Calculated properties

Crystal & Symmetry & Functional & Enthalpy of formation [eV atom⁻¹] & measured \\
\hline
monoclinic Y6Ge3Se2S & C2/m & r2SCAN & -1.6 & - \\
rhombohedral Tl8TeCl6 & R-3 & r2SCAN+rVV10 & -1.0 & - \\
cubic BiCoSc & F-43m & r2SCAN & -0.3 & - \\
MgPt2Si & Cmcm & r2SCAN & -0.8 & - \\
AlCr3VS8 & R3m & r2SCAN & -1.1 & - \\
hexagonal Zn6Mg2Ca & P6/mmm & r2SCAN & -0.1 & - \\
hexagonal ordered Ti3In0.5Ga0.5 & P-6m2 & r2SCAN & -0.2 & - \\
trigonal SrBr2·6H2O & P321 & r2SCAN+rVV10 & -1.3 & formation enthalpy -2531.3 kJ/mol for SrBr2(H2O)6 (298 K) \\
tetragonal GaIn10Mg4 & I4/m & r2SCAN & 0.0 & - \\
cubic AuPdCa2 & Fm-3m & r2SCAN & -0.7 & - \\
orthorhombic Cu4BiBa2O8 & Cmmm & r2SCAN+U & -1.5 & - \\
hexagonal La2O2S (lanthanum oxysulfide) & P63/mmc & r2SCAN & -3.4 & La2O2S (P-3m1): formation enthalpy -1724 kJ/mol (powder, average of compiled experimental values) \\
monoclinic CuCs4Sb2Br12 & C2/m & r2SCAN+U+rVV10 & -1.3 & - \\
Li2ScBr5 & Cm & r2SCAN+rVV10 & -1.7 & - \\
ZrNiCuAl & P-3m1 & r2SCAN & -0.5 & - \\
orthorhombic NH4Cl·NH3 & Pca21 & r2SCAN+rVV10 & -0.6 & - \\